First-principles data

According to r²SCAN+rVV10, UPb₂Na₂S₆ [C2/m, No. 12] has a shear modulus of elasticity of 17.7 GPa, a Young's modulus of 45.1 GPa, a lateral contraction ratio ν of 0.27, a crystal density of 5.28 g cm⁻³, a bulk modulus B of 29.2 GPa and a universal anisotropy index (5G_V/GR + KV/KR − 6) of 0.99.
According to DFT (r2SCAN), Au₄Mg₂LaCa [R3̄m, No. 166] has a shear modulus of elasticity of 25.5 GPa, a Young's modulus of 66.9 GPa, a lateral contraction ratio ν of 0.31, a crystal density of 9.30 g cm⁻³, a bulk modulus B of 56.1 GPa and a universal anisotropy index (5G_V/GR + KV/KR − 6) of 0.51.
According to DFT (r2SCAN), PdIrSc₂ [P4/mmm, No. 123] has a shear modulus of elasticity of 53.4 GPa, a Young's modulus of 143 GPa, a lateral contraction ratio ν of 0.34, a crystal density of 9.41 g cm⁻³, a bulk modulus B of 150 GPa and a universal anisotropy index (5G_V/GR + KV/KR − 6) of 0.53.
At the DFT (r2SCAN) level, AlPd₇ [Fm3̄m, No. 225] shows a shear modulus of elasticity of 50.4 GPa, a Young's modulus of 139 GPa, a lateral contraction ratio ν of 0.38, a crystal density of 10.9 g cm⁻³, a bulk modulus B of 186 GPa and a universal anisotropy index (5G_V/GR + KV/KR − 6) of 1.3.
According to DFT (r2SCAN), InMgSm [P6̄2m, No. 189] has a shear modulus of elasticity of 41.5 GPa, a Young's modulus of 100 GPa, a lateral contraction ratio ν of 0.20, a crystal density of 6.08 g cm⁻³, a bulk modulus B of 56.2 GPa and a universal anisotropy index (5G_V/GR + KV/KR − 6) of 0.31.
At the DFT (r2SCAN) level, Zn₂AuTi [F4̄3m, No. 216] shows a shear modulus of elasticity of 25.5 GPa, a Young's modulus of 72.0 GPa, a lateral contraction ratio ν of 0.41, a crystal density of 10.2 g cm⁻³, a bulk modulus B of 136 GPa and a universal anisotropy index (5G_V/GR + KV/KR − 6) of 21.
At the r²SCAN+rVV10 level, Ag2SbTe2 [P-1] shows a shear modulus of elasticity of 13.1 GPa, a Young's modulus of 34.8 GPa, a lateral contraction ratio ν of 0.32, a crystal density of 7.00 g cm⁻³, a bulk modulus B of 30.2 GPa and a universal anisotropy index (5G_V/GR + KV/KR − 6) of 1.7.
At the DFT (r2SCAN) level, AlCu₂SeS₂ [Cc, No. 9] shows a shear modulus of elasticity of 27.0 GPa, a Young's modulus of 73.0 GPa, a lateral contraction ratio ν of 0.35, a crystal density of 4.31 g cm⁻³, a bulk modulus B of 81.6 GPa and a universal anisotropy index (5G_V/GR + KV/KR − 6) of 1.2.
According to r²SCAN+rVV10, bismuth triiodide [P3̄1m, No. 162] has a shear modulus of elasticity of 6.4 GPa, a Young's modulus of 16.2 GPa, a lateral contraction ratio ν of 0.27, a crystal density of 5.69 g cm⁻³, a bulk modulus B of 11.3 GPa and a universal anisotropy index (5G_V/GR + KV/KR − 6) of 1.2. As measured, BiI3 (R-3) has a density of 5.778 g/cm³ (293 K). As measured, BiI3 (trigonal layered R-3) has a bulk modulus of 14 GPa (synchrotron XRD in diamond anvil cell).
At the DFT (r2SCAN) level, Sn₆Fe₄Ca [I4̄2m, No. 121] shows a shear modulus of elasticity of 37.1 GPa, a Young's modulus of 93.3 GPa, a lateral contraction ratio ν of 0.26, a crystal density of 7.21 g cm⁻³, a bulk modulus B of 64.2 GPa and a universal anisotropy index (5G_V/GR + KV/KR − 6) of 0.43.
According to DFT (r2SCAN), Zn₂Au₂MgSc [P3̄m1, No. 164] has a shear modulus of elasticity of 37.1 GPa, a Young's modulus of 98.5 GPa, a lateral contraction ratio ν of 0.33, a crystal density of 9.39 g cm⁻³, a bulk modulus B of 89.9 GPa and a universal anisotropy index (5G_V/GR + KV/KR − 6) of 0.48.
According to r²SCAN+rVV10, zinc aluminum telluride [P4̄2m, No. 111] has a shear modulus of elasticity of 23.7 GPa, a Young's modulus of 59.5 GPa, a lateral contraction ratio ν of 0.26, a crystal density of 4.94 g cm⁻³, a bulk modulus B of 41.0 GPa and a universal anisotropy index (5G_V/GR + KV/KR − 6) of 0.89. Experiment gives ZnAl2Te4 (phase not stated) a density of 4.95 g/cm³ (defect chalcopyrite structure uncertain).